Calculated properties

Calculations on Ti2PtSe2Te4 (P3m1) with DFT-PBE yield a density of states within about 0.2 eV of the Fermi energy of 0.477 states/eV per atom. Calculations on Pb2GeSi5 (Cmm2) (-0.8% uniaxial strain along [001]) with DFT-PBE yield an a-axis lattice constant of 8.243 Å, a unit-cell parameter b of 8.288 Å, a lattice parameter c of 5.929 Å, a mass density of 5.144 g cm⁻³, an average nearest-neighbour interatomic distance of 2.485 Å and a shortest Ge–neighbor distance in the first coordination shell of 2.468 Å. Calculations on Si (Ia-3) with modified Tersoff (force field) yield an average volume per atom of 18.1 Å^3/atom. In experiments on it, the volume is 18.26 Å³/atom (diffraction). Calculations on L12 HfRh3 (-2.4% (001) biaxial strain) with SevenNet-l3i5 (machine-learned potential) yield an average volume per atom of 15.2 Å^3/atom. In the lab, unstrained HfRh3 (Pm-3m) shows a volume of 14.96 Å³/atom (diffraction).